{"compound": "monoclinic Sc2GaAl3N6", "space_group": "Cm", "system": "+2% biaxial strain in the (100) plane", "method": "PET-OMAD-S+D3(BJ) (machine-learned potential)", "volume [Å³ per atom]": 9.6}
{"compound": "tetragonal RuCoAl2", "space_group": "P4/mmm", "method": "LDA", "volume [Å³ per atom]": 12.0}
{"compound": "bcc Fe", "space_group": "Im-3m", "method": "PBEsol", "volume [Å³ per atom]": 10.9, "experimental value": "volume 11.78 Å³/atom (diffraction)"}
{"compound": "tetragonal DyNi10Si2", "space_group": "P4/nmm", "method": "PBE", "volume [Å³ per atom]": 11.9, "experimental value": "volume 12.00 Å³/atom (diffraction)"}
{"compound": "InGaAl4N6", "space_group": "Cm", "system": "+1.6% biaxial strain in the (100) plane", "method": "PBEsol", "volume [Å³ per atom]": 11.6}
{"compound": "anhydrite (CaSO4)", "space_group": "Cmcm", "system": "-3% biaxial strain in the (010) plane", "method": "LDA", "volume [Å³ per atom]": 11.7, "experimental value": "unstrained CaSO4 (Cmcm): volume 12.73 Å³/atom (diffraction)"}
{"compound": "tetragonal In6P3As2Sb", "space_group": "P-4m2", "method": "GFN1-xTB (tight binding)", "volume [Å³ per atom]": 28.2}
{"compound": "spinel MnIn2O4", "system": "+1.5% biaxial strain in the (001) plane", "method": "PBE", "volume [Å³ per atom]": 13.7}
{"compound": "hexagonal ScMnSi", "space_group": "P-62m", "system": "spins alternating (0001) planes", "method": "PBE", "volume [Å³ per atom]": 15.7}
{"compound": "Pt2Mo-type MoNi2", "space_group": "Immm", "system": "+1% biaxial strain in the (001) plane", "method": "PET-MAD-S 1.6 (machine-learned potential)", "volume [Å³ per atom]": 12.2}
{"compound": "tetragonal RuNiZnSn", "space_group": "P4mm", "method": "PBE", "volume [Å³ per atom]": 14.7}
{"compound": "rhombohedral V2CoNiSi8", "space_group": "R3m", "method": "rev-vdW-DF2", "volume [Å³ per atom]": 14.1}
{"compound": "LiCu3", "space_group": "I4/mmm", "method": "SevenNet-l3i5 (machine-learned potential)", "volume [Å³ per atom]": 11.9}
{"compound": "monoclinic Mg4CdZnO6", "space_group": "P2/m", "system": "at 16 GPa", "method": "LDA", "volume [Å³ per atom]": 9.1}
{"compound": "tetragonal BaTaPO2", "space_group": "P4/mmm", "method": "MACE-MPA-0 (machine-learned potential)", "volume [Å³ per atom]": 17.6}
{"compound": "orthorhombic PtNiSi2", "space_group": "Pmn21", "system": "-1% uniaxial strain along [100]", "method": "PBEsol", "volume [Å³ per atom]": 13.4}
{"compound": "GeBi2In2Se7", "space_group": "P-3m1", "method": "rev-vdW-DF2", "volume [Å³ per atom]": 26.5}
{"compound": "hexagonal MoC", "space_group": "P63/mmc", "method": "PBE", "volume [Å³ per atom]": 10.5}
{"compound": "trigonal Bi5SbSe2Te7", "space_group": "P3m1", "system": "-0.5% biaxial strain in the (0001) plane", "method": "GFN1-xTB (tight binding)", "volume [Å³ per atom]": 28.9}
{"compound": "Li6SiMoO8", "space_group": "Pm", "system": "-1.5% biaxial strain in the (001) plane", "method": "PET-OMAD-S (machine-learned potential)", "volume [Å³ per atom]": 10.3}
{"compound": "Au4N3Br3", "space_group": "C2", "method": "PBE", "volume [Å³ per atom]": 21.5}
{"compound": "cubic CsSnBr3", "space_group": "Pm-3m", "system": "-1% biaxial strain in the (110) plane", "method": "PET-OMAD-S (machine-learned potential)", "volume [Å³ per atom]": 37.7}
{"compound": "orthorhombic BaTiO3", "space_group": "Amm2", "method": "SevenNet-l3i5 (machine-learned potential)", "volume [Å³ per atom]": 13.6, "experimental value": "volume 12.87 Å³/atom (diffraction)"}
{"compound": "Cd2ZnTe3", "space_group": "Cm", "system": "-1% uniaxial strain along [001]", "method": "PET-MAD-S 1.6 (machine-learned potential)", "volume [Å³ per atom]": 32.7}
{"compound": "orthorhombic RbAlO2", "space_group": "Pna21", "system": "-3% biaxial strain in the (001) plane", "method": "PBE", "volume [Å³ per atom]": 15.5, "experimental value": "unstrained RbAlO2 (Fd-3m): volume 15.47 Å³/atom (diffraction)"}
{"compound": "orthorhombic Ag5NiSn2", "space_group": "Pmm2", "system": "at 9 GPa", "method": "LDA", "volume [Å³ per atom]": 15.6}
{"compound": "cubic YIn3", "space_group": "Pm-3m", "system": "at 10 GPa", "method": "PBEsol", "volume [Å³ per atom]": 21.0, "experimental value": "YIn3 (Pm-3m) at ambient pressure: volume 24.33 Å³/atom (diffraction)"}
{"compound": "orthorhombic ZrTaNbN3", "space_group": "Imm2", "system": "-0.5% uniaxial strain along [100]", "method": "PBE", "volume [Å³ per atom]": 11.2}
{"compound": "monoclinic Ni3Cu3InBi", "space_group": "Pm", "method": "PBEsol", "volume [Å³ per atom]": 13.7}
{"compound": "monoclinic ordered Hf0.5Zr0.5O2", "space_group": "P21/m", "method": "PBE", "volume [Å³ per atom]": 11.4}
{"compound": "MnS", "space_group": "P63/mmc", "system": "at 20 GPa", "method": "MACE-MPA-0 (machine-learned potential)", "remark": "doubtful: it relaxed to a cell whose proportions differ from the given one's by over 8%", "volume [Å³ per atom]": 11.7, "experimental value": "MnS (F-43m) at ambient pressure: volume 21.95 Å³/atom (diffraction)"}
{"compound": "rhombohedral ordered Ge0.5Si2.5N4", "space_group": "R-3m", "system": "+1.5% biaxial strain in the (0001) plane", "method": "GFN1-xTB (tight binding)", "volume [Å³ per atom]": 9.4}